Computed values

We ran PBEsol on CuNiIn3 (space group P3m1) and found that its electron-phonon resistivity at 300 K is 6.9 μΩ-cm.

When O$_{3}$Ta$_{2}$ (space group C2/c, #15) is calculated with PBEsol (remark: doubtful), the electron-phonon resistivity at 300 K is 82.9 μΩ-cm.

We ran PBEsol on CNTi$_{2}$ (space group P6$_{3}$/mmc, #194) and found that its electron-phonon resistivity at 300 K is 28.9 μΩ-cm.

When AgGaIn (space group Ima2, #46) is calculated with PBEsol, the electron-phonon resistivity at 300 K is 16.3 μΩ-cm.

We ran r2SCAN on Y2Ir3Zn (space group R-3m) and found that its electron-phonon resistivity at 300 K is 57.8 μΩ-cm.

When SiTiY (space group P4/nmm, #129) is calculated with PBEsol, the electron-phonon resistivity at 300 K is 63.8 μΩ-cm.

We ran PBEsol on YPdAl5 (space group P4/mmm) (on the lattice of YNiAl5) and found that its electron-phonon resistivity at 300 K is 9.6 μΩ-cm.

When rhombohedral trinickel diselenide is calculated with PBEsol, the electron-phonon resistivity at 300 K is 14.7 μΩ-cm.

We ran PBEsol on TiW$_{2}$ (space group Cmmm, #65) (lattice parameters set to W$_{2}$Mo values) and found that its electron-phonon resistivity at 300 K is 14.1 μΩ-cm.

We ran PBEsol on Al$_{5}$Mg (space group P1, #1) and found that its electron-phonon resistivity at 300 K is 4.9 μΩ-cm.

We ran PBEsol on TiAl3-type Pd3In (space group I4/mmm) and found that its electron-phonon resistivity at 300 K is 4.6 μΩ-cm.

We ran r2SCAN on AgPt (space group P6$_{3}$/mmc, #194) and found that its electron-phonon resistivity at 300 K is 4.3 μΩ-cm.

When CuLaSi$_{2}$ (space group R$\bar{3}$m, #166) is calculated with r2SCAN, the electron-phonon resistivity at 300 K is 34.1 μΩ-cm.

We ran r2SCAN on GaPd$_{2}$Y$_{3}$ (space group P4/mmm, #123) and found that its electron-phonon resistivity at 300 K is 23.0 μΩ-cm.

When AsSc$_{2}$Te (space group R3m, #160) is calculated with PBEsol, the electron-phonon resistivity at 300 K is 31.7 μΩ-cm.

We ran PBEsol on TiWSi (space group I4mm) and found that its electron-phonon resistivity at 300 K is 31.1 μΩ-cm.

We ran PBEsol on Hf3N (space group R-3c) and found that its electron-phonon resistivity at 300 K is 59.9 μΩ-cm.

When IrSr$_{2}$ (space group Fm$\bar{3}$m, #225) is calculated with PBEsol, the electron-phonon resistivity at 300 K is 35.9 μΩ-cm.

When NiRuY$_{2}$ (space group P4/mmm, #123) is calculated with r2SCAN, the electron-phonon resistivity at 300 K is 8.6 μΩ-cm.

We ran PBEsol on AgGaSc (space group Imm2, #44) and found that its electron-phonon resistivity at 300 K is 24.6 μΩ-cm.

When HfPdCuGa (space group F-43m) is calculated with PBEsol, the electron-phonon resistivity at 300 K is 51.2 μΩ-cm.

When Al$_{4}$CuSi (space group R$\bar{3}$m, #166) (lattice parameters set to PtAl$_{4}$Si values) is calculated with PBEsol, the electron-phonon resistivity at 300 K is 14.1 μΩ-cm.

When Al$_{3}$CuIn$_{2}$Y$_{3}$ (space group P$\bar{6}$2m, #189) is calculated with r2SCAN, the electron-phonon resistivity at 300 K is 36.4 μΩ-cm.

We ran r2SCAN on Cu$_{7}$Ge (space group Fm$\bar{3}$m, #225) and found that its electron-phonon resistivity at 300 K is 6.3 μΩ-cm.

Experimentally, unstrained RuAl (Pm-3m) has a resistivity of 14.3 μΩ cm (polycrystal, 300 K, van der Pauw). We ran r2SCAN on RuAl (space group P213) (on the lattice of PtAl) and found that its electron-phonon resistivity at 300 K is 67.9 μΩ-cm.

When RhRuSi$_{2}$Sr (space group I$\bar{4}$m2, #119) is calculated with PBEsol, the electron-phonon resistivity at 300 K is 19.0 μΩ-cm.

We ran r2SCAN on Mg$_{6}$NZn$_{2}$ (space group Fm$\bar{3}$m, #225) and found that its electron-phonon resistivity at 300 K is 9.0 μΩ-cm.

When CuPt$_{2}$Zn (space group Pmm2, #25) is calculated with r2SCAN, the electron-phonon resistivity at 300 K is 5.5 μΩ-cm.

When AuInZr (space group P6$_{3}$mc, #186) is calculated with r2SCAN (remark: doubtful), the electron-phonon resistivity at 300 K is 49.9 μΩ-cm.

We ran r2SCAN on ordered Al$_{0.5}$Ga$_{0.5}$Pd (space group Cmcm, #63) and found that its electron-phonon resistivity at 300 K is 13.1 μΩ-cm.

We ran r2SCAN on CuZn$_{3}$ (space group P6$_{3}$/mmc, #194) and found that its electron-phonon resistivity at 300 K is 3.9 μΩ-cm.

In the lab, V (bcc, Im-3m) shows a resistivity of 19.6 μΩ cm (293 K). We ran PBEsol on vanadium (space group Fd$\bar{3}$m, #227) (remark: doubtful) and found that its electron-phonon resistivity at 300 K is 79.7 μΩ-cm.